Simulation summary

Crystal; Symmetry; Case; Theory; Remark; Result; lab value
Al1 Ga3 P4; No. 156; uniaxially strained by -2% along [0001]; DFT-PBEsol; doubtful; "mean clamped-ion dielectric constant 9.884; direction-averaged n(0) 3.144"; -
MgZn2O3; C2/m; C2/m order with 50% unlike pairs; MACE-MPA-0 (machine-learned potential); -; formation energy from the elements -1.90 eV atom⁻¹; -
Li2 Nb1 O6 V1; No. 225; -; WC; doubtful; conduction-band effective mass 0.38 m_0; -
La1 Na1 O6 Ti2; No. 123; -; HSEsol; -; computed minimum direct energy gap 3.639 eV; -
AlN; F-43m; -1.6% biaxial strain in the (110) plane; DFT-PBE; -; "lowest ω_opt(Γ) (< 0 if imaginary) 652.5 cm^-1; mean clamped-ion dielectric constant 4.577; direction-averaged n(0) 2.139"; "unstrained AlN (P63mc): refractive index 2.15 (infrared); unstrained AlN (zinc blende, F-43m): electronic permittivity 4.2"
Cs2 Cu1 In1 O2; No. 12; -; DFT-PBEsol; without LO-TO splitting; ω_max(Γ) 554 cm^-1; -
Fe1 La1 O3; No. 167; 12 GPa; DFT-PBEsol; -; V/N 10.5 Å³/atom; Fe1 La1 O3 (Pnma) at ambient pressure: volume 12.14 Å³/atom (275 K, diffraction)
Ge2 Sn1 V1; No. 115; -; DFT-PBEsol; -; computed Eg 0.00 eV; -
Al3 N7 Sc4; No. 71; biaxially strained by +1.2% in the (001) plane; DFT-PBEsol; -; "unit-cell edge length a 3.059 Å; b 4.419 Å; c-axis lattice parameter 21.13 Å; volumetric mass density 4.172 g cm⁻³; average nearest-neighbor distance 2.122 Å; d_min(Al–first shell) 2.042 Å"; -
Ba2LaIrO6; R-3; +2.4% biaxial strain in the (0001) plane; DFT-PBE; -; V/N 16.5 Å³/atom; -
N-phase NaNbO3; -; -; PBE+D3(BJ)-ATM; -; "Voigt–Reuss–Hill shear modulus 48.45 GPa; Hill-averaged Young's modulus 127.2 GPa; energy per atom referenced to the R-3 structure -1.33 meV atom⁻¹; Hill-averaged Poisson ratio 0.312; longitudinal sound velocity vl (polycrystalline) 6.271 km/s"; -
Co3 Ru2 W1; No. 156; -; DFT-PBEsol; -; formation energy from the elements 0.20 eV atom⁻¹; -
Bi2 Te3; -; atomically thin sheet; HSE06@PBE; -; computed minimum direct energy gap 1.770 eV; -
Mg2 O5 Sn3; No. 160; -; DFT-PBEsol; -; formation energy from the elements -1.60 eV atom⁻¹; -
Pd1 Pt1 Si1; No. 216; biaxially strained by +1.5% in the (001) plane; BLYP; -; "DOS near EF (about ±0.2 eV) 0.434 states/eV per atom; average Fermi velocity 7.244 10⁵ m/s; average in-plane stress (tensile positive) 1.666 GPa"; -
O6 Ru1 Sn1 Sr2; No. 87; -; MACE-MPA-0 (machine-learned potential); -; lowest ω_opt(Γ) (< 0 if imaginary) -70.86 cm^-1; -
Ba1 Br5 Cl1 Cs2 Sn1; No. 38; -; DFT-PBEsol; -; V/N 42.7 Å³/atom; -
Cr2 Cu1 S4 Sc1; No. 123; -; MACE-MPA-0 (machine-learned potential); -; formation energy from the elements -0.53 eV atom⁻¹; -
c-ZrO2; -; -; rSCAN; doubtful: it includes the strain energy of another functional's geometry; formation energy from the elements -3.75 eV atom⁻¹; ZrO2 (α, monoclinic, P21/c): formation enthalpy -263.04 kcal/mol (single crystal, 298.15 K)
Mo1 O6 W1; No. 65; -; DFT-HSE06; -; computed Eg 1.20 eV; -
O2 Sn1 Zn1; No. 99; -; r2SCAN+rVV10; -; DOS near EF (about ±0.4 eV) 0.130 states/eV per atom; -
GeCSi6; R3; -; DFT-PBEsol; -; computed Eg 0.00 eV; -
MnFe2Ni3; C2/m; -1% uniaxial strain along [100]; MEAM (force field); -; "total energy per atom referenced to zero strain 0.701 meV atom⁻¹; σ (uniaxial, tension positive) -1.938 GPa"; -
α-quartz SiO2; -; biaxially strained by +1% in the (0001) plane; DFT-PBEsol; -; computed Eg 5.65 eV; unstrained SiO2 (quartz, P3121): band gap 9.0 eV (approximate)